| compound | symmetry | method | atomic volume [Å3/atom] | expt. |
|---|---|---|---|---|
| AlNb4Te8 | F-43m | GGA-PBE | 27.5 | - |
| MoSe3TeW | Pmn2_1 | PBE+D3(BJ) | 20.8 | - |
| Ta3Nb3C4N2 | C2 | GGA-PBE | 12.0 | - |
| C3Si | Imm2 | r²SCAN | 8.1 | - |
| Ti | Fm-3m | GGA-PBEsol | 16.6 | Ti (P63/mmc): volume 17.64 Å³/atom (diffraction) |
| Pb5S4Se2Sn | Cmmm | GGA-PBEsol | 26.2 | - |
| Hf3S16TaZr4 | P3m1 | PBE+D3(BJ) | 21.2 | - |
| LiAgMgC2O6 | P1 | GGA-PBEsol | 10.3 | - |
| Sn3Si | P3m1 | PET-OMAD-S (machine-learned potential) | 30.6 | - |
| MgZn2CdO4 | Pm | GGA-PBEsol | 12.9 | - |
| CO4Si | P1 | MACE-MPA-0 (machine-learned potential) | 12.5 | - |
| GeS2Se2Sn | Pm | PBE+D3(BJ) | 22.3 | - |